DFT results

[r2SCAN] KTe₂O₆ in R3̄m: mean atomic volume = 15.3 Å³/atom [experiment: KTe2O6 (C2/m): volume 14.34 Å³/atom (diffraction)]
[r2SCAN0] Rb2HfO3 in Cmce: mean atomic volume = 21.8 Å³/atom